Q: What does DFT-LDA give for marcasite-type iron diselenide?
A: The elastic constant C33 is 280 GPa, the elastic constant C44 is 80.6 GPa and the elastic constant C66 is 139 GPa.

Q: What does PBE0 give for szomolnokite (FeSO4·H2O) in C2/c, #15?
A: The elastic constant C33 is 65.4 GPa, the elastic constant C44 is 24.6 GPa and the elastic constant C66 is 31.5 GPa.

Task: estimate the r²SCAN result for rhodochrosite (manganese(II) carbonate).
Answer: elastic constant C33 124 GPa, elastic constant C44 42.5 GPa and elastic constant C66 62.3 GPa
Experiment gives MnCO3 (R-3c) a C33 of 133 GPa (Brillouin scattering), a C44 of 44.5 GPa (Brillouin scattering) and a C66 of 66 GPa (Brillouin scattering).

Task: estimate the PBE0 result for rutile GeO2 in P42/mnm.
Answer: elastic constant C33 604 GPa, elastic constant C44 158 GPa and elastic constant C66 263 GPa
As measured, GeO2 (P42/mnm) has a C33 of 599.4 GPa (rutile structure, 298 K), a C44 of 161.5 GPa (rutile structure, 298 K) and a C66 of 258.4 GPa (rutile structure, 298 K).

Task: estimate the rev-vdW-DF2 result for ZnCr2O4 in Fd-3m.
Answer: elastic constant C33 256 GPa, elastic constant C44 71.2 GPa and elastic constant C66 71.2 GPa

Q: What does r²SCAN give for spinel-type potassium tetracyanocadmate?
A: The elastic constant C33 is 22.1 GPa, the elastic constant C44 is 2.8 GPa and the elastic constant C66 is 2.8 GPa.

Q: What does HSEsol give for hcp Y in P63/mmc?
A: The elastic constant C33 is 85.3 GPa, the elastic constant C44 is 30.6 GPa and the elastic constant C66 is 28.5 GPa.
Measurements on Y (P63/mmc) find a C33 of 76.9 GPa (hexagonal, single crystal, 298 K, adiabatic), a C44 of 24 GPa and a C66 of 24.7 GPa (hexagonal, single crystal, 298 K).

Q: What does r²SCANh give for NdB6 in Pm-3m?
A: The elastic constant C33 is 492 GPa, the elastic constant C44 is 72.4 GPa and the elastic constant C66 is 72.4 GPa.
As measured, it has a C44 of 59 GPa (single crystal, 200 K, ultrasonic).

Task: estimate the HSE result for skutterudite CoAs3 in Im-3.
Answer: elastic constant C33 278 GPa, elastic constant C44 92.9 GPa and elastic constant C66 92.9 GPa

Q: What does vdW-DF-cx give for half-Heusler niobium iron antimonide?
A: The elastic constant C33 is 336 GPa, the elastic constant C44 is 69.1 GPa and the elastic constant C66 is 69.1 GPa.

Q: What does PBE+D3 give for Th3P4-type La3S4?
A: The elastic constant C33 is 132 GPa, the elastic constant C44 is 34.7 GPa and the elastic constant C66 is 34.7 GPa.

Task: estimate the r²SCAN result for hexagonal chromium gallium carbide in P63/mmc, #194.
Answer: elastic constant C33 282 GPa, elastic constant C44 100 GPa and elastic constant C66 85.2 GPa

Q: What does optB86b-vdW give for AlB2-type tantalum diboride in P6/mmm, #191?
A: The elastic constant C33 is 440 GPa, the elastic constant C44 is 212 GPa and the elastic constant C66 is 228 GPa.

Q: What does PBE0 give for mullite-type BiMn2O5?
A: The elastic constant C33 is 290 GPa, the elastic constant C44 is 81.9 GPa and the elastic constant C66 is 71.9 GPa.

Q: What does GGA-PBEsol give for LaFe4Sb12 in Im-3?
A: The elastic constant C33 is 215 GPa, the elastic constant C44 is 49.8 GPa and the elastic constant C66 is 49.8 GPa.

Q: What does rVV10 give for hexagonal diiron phosphide in P-62m, #189?
A: The elastic constant C33 is 294 GPa, the elastic constant C44 is 101 GPa and the elastic constant C66 is 92.1 GPa.